Calculated properties

* CaScAgSn (F-43m): r²SCAN cell volume per atom 23.5 Å³/atom
* Tl4GeBr6 (P4/mnc): r2SCAN+rVV10 cell volume per atom 31.1 Å³/atom
* BaRhAl2 (Pnma): r²SCAN cell volume per atom 22.8 Å³/atom
* Ca8Sb5Te (I-4): r2SCAN+rVV10 cell volume per atom 29.9 Å³/atom
* Ca2PtAg (Fm-3m): r²SCAN cell volume per atom 22.5 Å³/atom
* C15H16INO (P-1): r2SCAN+rVV10 cell volume per atom 10.1 Å³/atom
* HfI2Br2 (P2/c): r2SCAN+rVV10 cell volume per atom 36.5 Å³/atom
* KBrO2F2 (Cmcm): r²SCAN cell volume per atom 19.8 Å³/atom
* Sb2O2(Se2O5)(SeO3)2 (Pc): r²SCAN cell volume per atom 14.1 Å³/atom
* Li2MgVF6 (R3): r2SCAN+U cell volume per atom 10.4 Å³/atom
* YPd9Al2 (P4/mmm): r²SCAN cell volume per atom 15.4 Å³/atom
* Sc2MoMn (P4mm): r²SCAN cell volume per atom 19.4 Å³/atom
* Sr2Ga2Sn3 (Cmcm): r²SCAN cell volume per atom 28.6 Å³/atom
* Mn4Ni8Ga3Ge (R-3m): r²SCAN cell volume per atom 12.0 Å³/atom
* Hf5Ru6Sb (Immm): r²SCAN cell volume per atom 16.7 Å³/atom
* BaSnSb2 (I4/mcm): r2SCAN+rVV10 cell volume per atom 33.5 Å³/atom
* silver selenide (Ag2Se) (Cmcm): r²SCAN cell volume per atom 19.2 Å³/atom; vs experiment: Ag2Se (P212121): volume 19.80 Å³/atom (diffraction)
* YbNi4Ga (Cmmm): r²SCAN cell volume per atom 13.7 Å³/atom
* Y3Co7B2 (R-3m): r²SCAN cell volume per atom 13.2 Å³/atom
* Cs3KTe2O8 (P-3m1): r²SCAN cell volume per atom 22.4 Å³/atom
* SrAg2PbBr6 (R-3): r2SCAN+rVV10 cell volume per atom 31.9 Å³/atom
* Gd4Te3Se4 (C2/m): r2SCAN+rVV10 cell volume per atom 30.4 Å³/atom
* Li4BeBr6 (Cc): r2SCAN+rVV10 cell volume per atom 24.1 Å³/atom
* Ag2CoCl6 (P21/c): r2SCAN+U cell volume per atom 23.7 Å³/atom
* ZrTaNb4 (C2/m): r²SCAN cell volume per atom 18.8 Å³/atom
* Cu8Au4In (Pmm2): r²SCAN cell volume per atom 14.7 Å³/atom
* LiPa5S8 (C2): r²SCAN cell volume per atom 20.3 Å³/atom
* HgCrNpO6 (C2/c): r²SCAN cell volume per atom 13.7 Å³/atom
* Zr4SnC2P (P-6m2): r²SCAN cell volume per atom 17.0 Å³/atom
* Rb2Mg3CdF12 (R-3m): r²SCAN cell volume per atom 15.6 Å³/atom
* ZnGe13Si17P (Pm): r²SCAN cell volume per atom 21.1 Å³/atom
* Rb2HfW3O12 (R-3m): r²SCAN cell volume per atom 15.6 Å³/atom